MgMnSn2O6 (magnesium manganese tin oxide) (R3) by SevenNet-l3i5 (machine-learned potential) (remark: without LO-TO splitting) -> highest Γ-point phonon frequency 586 1/cm
Cd-Sc-Rh-Pt compound CdScRhPt (F-43m) by PBEsol (remark: without LO-TO splitting) -> highest Γ-point phonon frequency 224 1/cm
In4GaP3As2 (Imm2) by PET-OMat-S (machine-learned potential) (remark: without LO-TO splitting) -> highest Γ-point phonon frequency 331 1/cm
CO2 (carbon dioxide) (P4_2/mnm), at 4 gigapascals by HSE06+D3 (remark: without LO-TO splitting) -> highest Γ-point phonon frequency 2443 1/cm [measured: CO2 (alpha-CO2 (cubic), Pa-3): highest zone-centre phonon 2344 cm⁻¹ (film, 65 K, infrared transmission spectroscopy)]
Ru2PtNiAl4 (P4mm) by PET-OMat-S (machine-learned potential) (remark: without LO-TO splitting) -> highest Γ-point phonon frequency 380 1/cm
MgHgSeTe (Pmm2) by r2SCAN (remark: without LO-TO splitting) -> highest Γ-point phonon frequency 273 1/cm
K5AgO2Po (P4/mmm) by PBEsol (remark: without LO-TO splitting) -> highest Γ-point phonon frequency 531 1/cm
SrAl2PtO6 (R-3) by PBEsol (remark: without LO-TO splitting) -> highest Γ-point phonon frequency 658 1/cm